Simulation summary

Task: estimate the revPBE+D3 result for trigonal P₂Pd₃S₈ (P3̄m1).
Answer: average volume per atom 21.2 Å3/atom
Experiment gives P2Pd3S8 (P-3m1) a volume of 22.54 Å³/atom (diffraction).

Q: What does PBEsol, at 300 K with vibrations, on the crystal relaxed again in that give for B2 BrCs?
A: The average volume per atom is 40.1 Å3/atom.

Q: What does HSEsol give for monoclinic Ga₂O₃?
A: The average volume per atom is 10.3 Å3/atom.
In the lab, Ga2O3 (C2/m) shows a volume of 10.44 Å³/atom (273 K, diffraction).

Task: estimate the DFT-HSE06 result for triclinic Cl₅Hg₇InS₆ (P1̄).
Answer: average volume per atom 27.4 Å3/atom
Experimentally, it has a volume of 25.02 Å³/atom (293 K, diffraction).

Task: estimate the r2SCANh result for 1T-PtS₂.
Answer: average volume per atom 20.6 Å3/atom
When PtS2 (P-3m1) is measured, the volume is 18.26 Å³/atom (diffraction).

Q: What does vdW-DF2 give for CuFeSe2 (P-42m)?
A: The average volume per atom is 23.6 Å3/atom.
Measurements on CuFeSe2 (P-42c) find a volume of 21.12 Å³/atom (diffraction).

Q: What does revPBE+D3 give for hexagonal Ge₃Zr₅ (P6₃/mcm)?
A: The average volume per atom is 19.0 Å3/atom.

Task: estimate the PBE+D3 result for antifluorite GeMg₂ (Fm3̄m).
Answer: average volume per atom 21.1 Å3/atom

Q: What does DFT-r2SCAN give for Bi2Mo3O12 (P21/c)?
A: The average volume per atom is 14.1 Å3/atom.
In the lab, it shows a volume of 13.99 Å³/atom (diffraction).

Q: What does HSE06+D3 give for triclinic O₇V₄ (P1̄)?
A: The average volume per atom is 9.8 Å3/atom.
Experimentally, it has a volume of 9.82 Å³/atom (diffraction).

Q: What does PBE0 give for zinc-blende InSb (F-43m)?
A: The average volume per atom is 34.9 Å3/atom.
When it is measured, the volume is 34.12 Å³/atom (diffraction).

Task: estimate the DFT-r2SCAN result for rocksalt EuSe.
Answer: average volume per atom 28.3 Å3/atom
In experiments on it, the volume is 29.66 Å³/atom (diffraction).

Task: estimate the DFT (LDA) result for trigonal Ge₃O₁₁Pb₅ (P3).
Answer: average volume per atom 16.2 Å3/atom
In experiments on it, the volume is 16.95 Å³/atom (298 K, diffraction).

Task: estimate the HSEsol result for monoclinic CdP₄ (P2₁/c).
Answer: average volume per atom 20.0 Å3/atom
As measured, it has a volume of 20.67 Å³/atom (diffraction).

Q: What does vdW-DF2 give for paraelectric SbSI (Pnma)?
A: The average volume per atom is 35.1 Å3/atom.
When SbSI (Pnma) is measured, the volume is 29.49 Å³/atom (diffraction).

Task: estimate the optB88-vdW result for half-Heusler BiGdPd.
Answer: average volume per atom 25.8 Å3/atom

Task: estimate the optB86b-vdW result for rhombohedral AsI₃ (R3̄) (remark: it relaxed far from the starting structure).
Answer: average volume per atom 36.8 Å3/atom
When AsI3 (R-3) is measured, the volume is 40.19 Å³/atom (diffraction).

Q: What does optB88-vdW give for wurtz-kesterite Li₂Se₄SnZn?
A: The average volume per atom is 25.1 Å3/atom.
Measurements on Li2Se4SnZn (Pc) find a volume of 24.45 Å³/atom (296 K, diffraction).

Q: What does r2SCAN+D3 give for YbTe (Fm-3m)?
A: The average volume per atom is 30.1 Å3/atom.
As measured, YbTe (Fm-3m) has a volume of 32.31 Å³/atom (diffraction).

Q: What does PBE0 give for cubic Si₃U (Pm3̄m)?
A: The average volume per atom is 16.2 Å3/atom.
In experiments on it, the volume is 16.44 Å³/atom (diffraction).

Task: estimate the r2SCAN+rVV10, at 300 K with vibrations result for zinc-blende InP (F-43m).
Answer: average volume per atom 25.6 Å3/atom
In experiments on it, the volume is 25.27 Å³/atom (diffraction).

Q: What does PET-OMat (a learned potential that was trained on PBE), at its own relaxed structure and not DFT's give for tetragonal As₂Zn₃ (P4₂/nmc)?
A: The average volume per atom is 21.1 Å3/atom.
In the lab, it shows a volume of 20.33 Å³/atom (diffraction).

Q: What does B3LYP give for half-Heusler MnNiSb?
A: The average volume per atom is 18.1 Å3/atom.
Experiment gives MnNiSb (F-43m) a volume of 17.35 Å³/atom (diffraction).

Task: estimate the revPBE result for monoclinic Br₂Hg₃Se₂ (C2/m) (remark: it relaxed far from the starting structure).
Answer: average volume per atom 37.9 Å3/atom
In the lab, it shows a volume of 28.79 Å³/atom (diffraction).